At the PBE+U level, Cs3MnO3 (No. 14) shows a cell volume per atom of 24.9 Å3/atom.
At the GGA-PBEsol level, MnVSi2 (No. 4) (uniaxial strain ε = -3.6% along [010]) shows a net magnetization of 0.19 μB/atom.
At the GGA-PBE level, InScAl2N4 (P3m1) (on the lattice of InGaAl2N4) shows a calculated minimum direct band gap of 1.674 eV.
At the r²SCAN level, CuIn (No. 166) shows a formation enthalpy of 0.18 eV per atom.
At the PBE+D3(BJ) level, Pt2SSe3 (P21/m) (-1% uniaxial strain along [001]) shows a cell length a of 4.846 Å, a unit-cell parameter b of 7.458 Å, a lattice parameter c of 6.382 Å, a density ρ of 9.492 g/cm3, a mean NN distance of 2.457 Å and a shortest Pt nearest-neighbour distance of 2.403 Å.
At the r²SCAN level, La2NiLiSb4 (No. 115) shows a cell volume per atom of 25.1 Å3/atom.
According to GGA-PBEsol, anti-K2NiF4-type Ca4As2O (uniaxial strain ε = +1% along [001]) has a lowest zone-centre optic mode frequency (negative when imaginary) of 80.04 cm⁻¹.
At the PBE+D3(BJ) level, gray arsenic (uniaxial strain ε = -2.4% along [1-100]) shows a strain energy of 4.068 meV atom⁻¹ and a stress along the uniaxial loading direction (positive for tension) of -2.678 GPa.
When TaAs2 (C2/m) is measured, the highest zone-centre phonon is 286 cm⁻¹ (by Raman scattering, on a single crystal). At the GGA-PBE level, TaAs2 (P6222) (remark: without LO-TO splitting) shows a highest phonon wavenumber at q = 0 (without LO–TO splitting) of 206 cm⁻¹.
At the HSE level, an atomically thin sheet of ordered In0.5Ga0.5S (remark: doubtful) shows a conduction band minimum below the vacuum level of 4.26 eV.
At the GGA-PBE level, BaCa2Sb2 (P-3m1) shows a harmonic mean of the directional hole effective masses of 0.445 mₑ, a polycrystalline shear modulus in the Voigt-Reuss-Hill approximation of 17.32 GPa, a polycrystalline Young's modulus (Hill) of 43.43 GPa, a c11 of 52.35 GPa and a c12 of 22.76 GPa.
According to Tersoff (force field), silicon (No. 12) (under uniaxial strain of +3.6% in the [100] direction, other dimensions fixed) has a strain energy of 11.22 meV atom⁻¹ and a stress along the uniaxial loading direction (positive for tension) of 4.659 GPa.